compound, space group, case, method, remark, theoretical band-gap energy [eV], experiment
ordered GaP0.25As0.75, "P3m1, no. 156", -, HSE06@PBE, -, 1.2, "GaP0.25As0.75 (alloy, F-43m): band gap 1.72 eV (film, photoluminescence)"
MgPbS2, "P3m1, no. 156", -, PBE+U, -, 1.2, -
S2Sn, -, isolated sheet, PBEsol, -, 1.5, -
3R-MoS2, "R3m, no. 160", -, r2SCAN+rVV10, -, 1.0, -
BrMg2P, "R3m, no. 160", lattice fixed to that of Mg2AsBr, PBE0, -, 1.8, -
CGe3Si2, "Imm2, no. 44", under 10 GPa pressure, GFN1-xTB (tight binding), doubtful: so small a gap may close between the k-points, 0.1, -
SrSnO3, Pm-3m, at 10 GPa, GW (G0W0@PBE), -, 3.9, "SrSnO3 (Pnma) at ambient pressure: optical gap 4.1 eV (roughly, an indirect gap, at an unstated temperature)"
As2In3Sb, "P3m1, no. 156", -, PBE0, "doubtful: the step to a band edge, which was taken from another method's bands, may not hold here", 0.4, -